Simulation summary

According to HSE06@PBE, PbTeO3 (P21/m) (+1% uniaxial strain along [010]) has a calculated band gap Eg of 3.4 eV.
At the HSE06@PBE level, Cd3ZnS2Se2 (Pm, no. 6) (biaxially strained by +1.2% in the (001) plane) shows a calculated band gap Eg of 1.8 eV.
According to DFT-r2SCAN, an atomically thin sheet of GeSb2Te4 (same cell size and shape as SnSb2Te4) has a calculated band gap Eg of 0.8 eV.
According to WC, PbHfO2S (P4/mmm, no. 123) has a calculated band gap Eg of 1.3 eV.
At the DFT-r2SCAN level, NbSi5C3Ge3 (P3m1) shows a calculated band gap Eg of 0.0 eV.
At the DFT-r2SCAN level, rhombohedral Al4C3 shows a calculated band gap Eg of 1.7 eV. Experiment gives it a band gap of 2.3 eV (single crystal, optical absorption).
At the HSE06@PBE level, HInO2 (Pa-3) shows a calculated band gap Eg of 3.3 eV. Experiment gives HInO2 (Pmn21) an optical gap of 3.7 eV (at an unstated temperature, by diffuse reflectance, on a powder).
According to DFT (LDA), NaLiNb2O6 (R3, no. 146) (+3% strain along the [0001] axis, no transverse cell relaxation) has a calculated band gap Eg of 3.1 eV.
According to DFT-HSE06, O1-NiO2 (biaxially strained by +1.5% in the (0001) plane, cell otherwise fixed) has a calculated band gap Eg of 2.2 eV.
According to r²SCAN0, YTaO4 (P-4m2, no. 115) has a calculated band gap Eg of 5.0 eV. As measured, YTaO4 (phase not stated) has an optical gap of 5.2 eV (luminescence excitation spectrum).
According to DFT-PBE, ZnMnO3 (I4/mcm, no. 140) has a calculated band gap Eg of 0.3 eV.
According to DFT-PBE, MgCd2S3 (Cmc2_1, no. 36) has a calculated band gap Eg of 1.8 eV.